Q: What does HSE06@PBE give for SnGeSSe [Pm] (+1% biaxial strain in the (001) plane)?
A: The computed lowest direct bandgap is 1.433 eV.

Task: estimate the SevenNet-l3i5 (machine-learned potential) result for the sodium bismuth oxide NaBiO2 [P4mm] (remark: doubtful: it relaxed to a cell whose proportions differ from the given one's by over 8%).
Answer: lowest optical-branch frequency at the BZ center (negative for an imaginary mode) 161.7 cm^-1

Q: What does PET-OMat-S+D3(BJ) (machine-learned potential) give for ordered Hf0.5Zr0.5O2 [P-4m2] (+4.5% biaxial strain in the (001) plane)?
A: The E(ε) − E(0) is 73.79 meV/atom and the ⟨σ∥⟩ (tension positive) is 21.78 GPa.

In experiments on unstrained ZrO2 (phase not stated), the band gap is 5.8 eV.
Q: What does GW (G₀W₀@PBE) give for the zirconium oxide ZrO2 [Pca21] (+2% biaxial strain in the (100) plane)?
A: The computed energy band gap is 5.16 eV.

Q: What does TPSS give for Zr3Hf2CN4 [R-3m]?
A: The density of states within about 0.2 eV of the Fermi energy is 0.321 states/eV per atom.

Q: What does SevenNet-0 (machine-learned potential) give for the potassium thallium tin fluoride KTlSnF6 [P3m1]?
A: The E_f is -2.48 eV atom⁻¹.

Task: estimate the hybrid DFT (HSE06) result for ordered Sn0.2Ge0.8Se0.2Te0.8 [Cm].
Answer: computed energy band gap 0.74 eV

Task: estimate the DFT (r2SCAN) result for the copper cobalt tin selenide Cu2CoSnSe4 [Fmm2] (at 4.5 GPa).
Answer: magnetic moment 0.00 μB/atom

Experiment gives K1.5Na0.5CrO4 (P-3m1) a highest zone-centre phonon of 943.5 cm⁻¹ (powder, 297 K, infrared absorption).
Q: What does PET-OMAD-S (machine-learned potential) give for ordered K1.5Na0.5CrO4 [P-3m1] (remark: without LO-TO splitting)?
A: The top zone-centre optical mode is 969 cm^-1.

Task: estimate the GFN1-xTB (tight binding) result for B31 NiSi (+2% biaxial strain in the (001) plane) (remark: doubtful: it relaxed to a cell whose proportions differ from the given one's by over 8%).
Answer: E(ε) − E(0) 3.635 meV/atom and ⟨σ∥⟩ (tension positive) 2.331 GPa

Task: estimate the DFT (PBE) result for ordered CsSnCl1.5Br1.5 [P4mm] (+0.8% uniaxial strain along [100]).
Answer: E(ε) − E(0) 0.271 meV/atom and uniaxial stress σ (positive in tension) 0.331 GPa

Task: estimate the MACE-MPA-0 (machine-learned potential) result for the lead zirconium ruthenium oxide Pb2ZrRuO6 [P4/mmm] (remark: without LO-TO splitting).
Answer: top zone-centre optical mode 695 cm^-1

Task: estimate the DFT (PBEsol) result for ordered Sc0.5Ga0.5N [R-3m] (on the lattice of ScInN2) (remark: without LO-TO splitting).
Answer: top zone-centre optical mode 526 cm^-1

Q: What does DFT (PBEsol) give for Mg14LiSbO16 [P4/mmm] (-1.5% biaxial strain in the (110) plane)?
A: The E(ε) − E(0) is 5.111 meV/atom and the ⟨σ∥⟩ (tension positive) is -5.370 GPa.

Q: What does DFT (LDA) give for NaBi2 intermetallic [Fd-3m] (remark: doubtful)?
A: The density of states within about 0.2 eV of the Fermi energy is 0.636 states/eV per atom.

Task: estimate the PBE+U result for mariinskite (Cr2BeO4).
Answer: magnetic moment 0.86 μB/atom

Experimentally, FeO (R-3m) at ambient pressure has a volume of 10.04 Å³/atom (12 K, diffraction).
Q: What does DFT (LDA) give for the iron oxide FeO [I-4m2] (at 3 GPa) (remark: doubtful)?
A: The volume is 9.9 Å³/atom.

Q: What does DFT (LDA) give for the tantalum vanadium nitride TaVN2 [P3m1] (-2% biaxial strain in the (0001) plane)?
A: The density of states within about 0.2 eV of the Fermi energy is 0.376 states/eV per atom and the Fermi velocity averaged over the Fermi surface is 2.414 10⁵ m/s.

Q: What does DFT (PBE) give for a sheet of WRe2S3Se3 (-1% biaxial strain in its plane) (remark: doubtful)?
A: The E_vac − E_VBM is 4.43 eV.

Q: What does DFT (LDA) give for the yttrium thallium zinc phosphide Y3TlZnP4 [P-43m]?
A: The volume is 28.1 Å³/atom.

Task: estimate the r2SCAN+D3(BJ)-ATM result for InOCl [Fddd].
Answer: volume 15.9 Å³/atom

Task: estimate the DFT (PBE) result for RhCo [P-6m2].
Answer: length of lattice vector a 2.660 Å, c 4.199 Å, density ρ 10.45 g/cc, mean nearest-neighbour distance 2.601 Å, distance from rhodium to the closest atom in its first coordination shell 2.601 Å and longest Rh–neighbour distance in the first coordination sphere 2.660 Å

Q: What does PBE0@PBE give for the indium gallium aluminum nitride In2GaAl3N6 [Cm]?
A: The computed lowest direct bandgap is 3.202 eV.

Task: estimate the PET-OMat-S (machine-learned potential) result for the strontium manganese sulfide Sr2MnS4 [I4/mmm].
Answer: volume 22.9 Å³/atom

Q: What does PBE+D3(BJ) give for LaB2 [I4/mmm]?
A: The density of states within about 0.2 eV of the Fermi energy is 0.528 states/eV per atom and the Fermi velocity averaged over the Fermi surface is 5.666 10⁵ m/s.

Task: estimate the r2SCAN+D3(BJ)-ATM result for Y4AgHg2In intermetallic [R-3m] (+3.38% shear strain between [0001] and [11-20]).
Answer: density of states within about 0.2 eV of the Fermi energy 0.743 states/eV per atom

Q: What does DFT (PBE) give for YSc3Al3N7 [I4mm]?
A: The E_f is -1.45 eV atom⁻¹.

Q: What does DFT (r2SCAN) give for ordered NiSi0.75Ge0.25 [Pm]?
A: The volume is 12.2 Å³/atom.

Q: What does DFT (PBEsol) give for ordered Ca0.5Sr0.5SnO3 [P4/mmm] (at 8 GPa)?
A: The volume is 12.6 Å³/atom.

Task: estimate the HSE06@PBE result for MoSeTe [P-3m1] (+1% biaxial strain in the (0001) plane).
Answer: computed lowest direct bandgap 1.721 eV

Q: What does PET-MAD-S 1.6 (machine-learned potential) give for SrBi3 intermetallic [Pm-3m] (on the lattice of CaBi3)?
A: The Hill shear modulus is 11.85 GPa, the modulus of elasticity (Hill average) is 33.22 GPa, the elastic stiffness coefficient c11 is 62.88 GPa, the elastic stiffness coefficient c12 is 52.74 GPa, the elastic stiffness coefficient c44 is 20.69 GPa and the Poisson's ratio νH in the Hill approximation is 0.401.

Q: What does SevenNet-l3i5 (machine-learned potential) give for Hf2Ag intermetallic [I4/mmm] (remark: without LO-TO splitting)?
A: The top zone-centre optical mode is 147 cm^-1.